Simulation summary

DFT-PBEsol gives TaLa₂SbO₈ (Cm) a V/N of 13.5 Å³ per atom.

PET-OMat-S+D3(BJ) (machine-learned potential) gives PtZrS₄ (P2/m) (-4.5% strain along [010], no Poisson relaxation) an energy relative to the unstrained structure of 20.86 meV atom⁻¹ and a longitudinal stress in uniaxial tension (+) or compression (−) of -7.715 GPa.

In experiments on PtFe (P4/mmm), the volume is 13.70 Å³/atom (diffraction). SevenNet-l3i5 (machine-learned potential) predicts that PtFe (Pm-3m) (remark: not the ground state) has a V/N of 14.4 Å³ per atom.

DFT-r2SCAN gives NbCrAs₂Cl₂ (P2/m) a density of states within about 0.4 eV of the Fermi energy of 0.569 states/eV per atom and a maximum local spin moment of 2.714 μ_B.

MACE-MPA-0 (machine-learned potential) gives Ag₂Y (P6/mmm) a V/N of 22.5 Å³ per atom.

HSE06@PBE gives Ge4SSe3 (Pm) a calculated min. direct gap of 1.662 eV.

DFT-PBEsol predicts that Cu₃Ni₂ (R-3m) (+2% strain applied along the [0001] axis) has a mean ε_trans of -0.469 %.

WC gives AgTe₂Se (I4/mmm) (-4.5% strain applied along the [001] axis) a V/N of 25.0 Å³ per atom.

LDA (VWN) gives AlCu (P-6m2) a density of states within about 0.2 eV of the Fermi energy of 0.242 states/eV per atom and an average electron speed at the Fermi level of 8.529 10⁵ m/s.

PBEsol+D3 gives Ga₂TeSe (R3m) (biaxially strained by -1.5% in the (0001) plane) a minimum optical phonon frequency ω_min at the Γ point (imaginary modes negative) of 49.57 cm-1.

DFT-PBE predicts that In₄YN₅ (I4/m) (remark: without LO-TO splitting) has a highest optical phonon frequency at Γ of 515 cm-1.

r2SCAN+rVV10 predicts that GaTlSSe (P-6m2) has a V/N of 25.9 Å³ per atom.